Simulation summary

BiCa₄NbS₈ (C2/m, No. 12) was studied in DFT (PBE) (remark: without LO-TO splitting), where its highest optical phonon frequency at Γ equals 360 cm^-1.

Ba₂O₆ScTa (P4/mmm, No. 123) (P4/mmm order with 67% unlike pairs) was studied in SCAN (remark: doubtful: it includes the strain energy of another functional's geometry), where its energy per atom referenced to the Pmm2 atomic arrangement equals -39.38 meV atom⁻¹.

F₁₈Li₅Mn₃Na (C2, No. 5) was studied in PBE+U, where its magnetic moment equals 0.33 μ_B/atom.

In the lab, Cr2O6Te (P42/mnm) shows an ordered moment of 2.5 μB (tetragonal, for Cr, neutron diffraction). trirutile Cr₂O₆Te was studied in PBE+U, where its maximum local spin moment equals 2.900 Bohr magnetons.

In the lab, TiO (phase not stated) at ambient pressure shows a density of 4.95 g/cm³ (298 K). titanium monoxide (P4₂/mmc, No. 131) (at 10 GPa) was studied in DFT (LDA), where its length of lattice vector a equals 3.060 Å, its lattice parameter c equals 4.799 Å, its crystal density equals 4.721 g/cm3 and its mean nearest-neighbour (NN) spacing equals 1.944 Å.

Within PBE+D3, Au₅Bi (R32, No. 155) (-0.8% uniaxial strain along [1-100]) is found to have a N(E) within ~0.2 eV of E_F of 0.242 states/eV per atom, a ΔE vs. the undeformed cell of 0.007 meV atom⁻¹ and a uniaxial stress (+ tensile, − compressive) of -0.014 GPa.

CdSnSSe (Pmm2) (on the lattice of PbSnSSe) was studied in DFT (LDA), where its theoretical VBM–CBM gap equals 0.00 eV.

Within DFT (r2SCAN), AlBiO₆Sc₂ (R3, No. 146) is found to have a lowest Γ-point phonon frequency excluding acoustic modes (imaginary reported as negative) of 113.5 cm^-1.

Li₂NbSe₂ (P4̄m2, No. 115) (P-4m2 order with 33% unlike pairs) was studied in SevenNet-0 (machine-learned potential) (remark: doubtful: it relaxed to a cell whose proportions differ from the given one's by over 8%), where its total energy with respect to the P4̄m2 configuration with 67% unlike-atom pairs equals 57.14 meV atom⁻¹.

Ag₂Cu₄GaSn (Amm2, No. 38) (-1% biaxial strain in the (010) plane) was studied in r²SCAN+rVV10, where its theoretical VBM–CBM gap equals 0.00 eV.

Within DFT (PBEsol), AgVSe2 (R-3m) (remark: not the ground state) is found to have a crystal density of 6.948 g/cm3, a mean nearest-neighbour (NN) spacing of 2.616 Å, a length of lattice vector a of 3.561 Å, a lattice parameter c of 20.68 Å and an Ag-site bond length averaged over the 6 nearest neighbours of 2.832 Å.

Within DFT (PBE), GaAl2Sb3 (Imm2) is found to have a lowest Γ-point phonon frequency excluding acoustic modes (imaginary reported as negative) of 59.40 cm^-1.

Within DFT (r2SCAN), LuPt₂Si₂ (I4/mmm, No. 139) is found to have a N(E) within ~0.2 eV of E_F of 0.530 states/eV per atom.

CsCl-type indium monoselenide (Pm3̄m, No. 221) was studied in revTPSS (remark: doubtful: it includes the strain energy of another functional's geometry), where its relative energy vs. the I4/mcm polymorph equals 180.9 meV atom⁻¹.

C₂NbSi (P3m1, No. 156) was studied in RPBE (remark: doubtful: it includes the strain energy of another functional's geometry), where its E_f equals 0.06 eV per atom.

In the lab, La2NiO6Ti (P21/c) shows an ordered moment of 2.05 μB (for Ni, 1.5 K, neutron powder diffraction). Within PBEsol+U, La₂NiO₆Ti (Fm3̄m, No. 225) is found to have a maximum local spin moment of 1.782 Bohr magnetons.